triclinic BaAl [P-1] by r2SCAN → ΘD (elastic) 190.5 K
rhombohedral Nb3Ru2Mo2 [R-3m] by PBEsol → bulk modulus K 248 GPa
orthorhombic V3Co4Ge2Si2 [Immm] by PBEsol → enthalpy of formation -0.4 eV atom⁻¹
rhombohedral Cu4Sn [R-3m] by PET-OMat-S (machine-learned potential) (remark: without LO-TO splitting) → top zone-centre optical mode 229 cm⁻¹
hexagonal ScAgGa [P-62m] by BEEF-vdW → atomic volume 19 Å^3/atom
tetragonal Ni9ZnBi2 [P4/mmm] by WC → calculated energy band gap 0.0 eV
tetragonal TaW4Cr4 [I4/mmm], +2% biaxial strain in the (001) plane by r2SCAN+SOC → density of states within about 0.2 eV of the Fermi energy 0.491 states/eV per atom
rhombohedral PtP [R-3m], -4.5% biaxial strain in the (0001) plane by SCAN → density of states within about 0.2 eV of the Fermi energy 0.437 states/eV per atom, average band velocity magnitude at EF 6.980 10⁵ m/s
Ir7Ni5 [Pmm2] by r2SCAN → density of states within about 0.4 eV of the Fermi energy 1.334 states/eV per atom
wolframite-type NiMoO4 [P2/c] by PBEsol → largest on-site spin moment 1.454 Bohr magnetons, median optical transition energy 2.716 eV [lab value: NiMoO4 (C2/m): ordered moment 1.62 μB (for Ni, 1.5 K, neutron powder diffraction)]
cubic Rb2LiAlH6 [Fm-3m] by PBEsol → enthalpy of formation -0.3 eV atom⁻¹
MgBeZn2Te4 [P3m1] by PET-MAD-S 1.6 (machine-learned potential) → second-order elastic constant C44 16.91 GPa, νH 0.290, polycrystalline longitudinal elastic wave velocity vl 3.852 km s⁻¹, isotropic aggregate VS 2.095 km s⁻¹, ΘD (elastic) 228.4 K
orthorhombic PNS2Cl6 [Immm] by HSE06+D3 → effective mass of electrons 1.93 mₑ
GaSb2Se [C2/m], started as P-1 by PBEsol → enthalpy of formation -0.2 eV atom⁻¹
monoclinic Hg2InBi5 [Cm] by PET-OMat-S (machine-learned potential) (remark: doubtful: it relaxed to a cell whose proportions differ from the given one's by over 8%; without LO-TO splitting) → top zone-centre optical mode 98 cm⁻¹
rhombohedral Y6FeO12 [R-3] by r2SCAN → atomic volume 13 Å^3/atom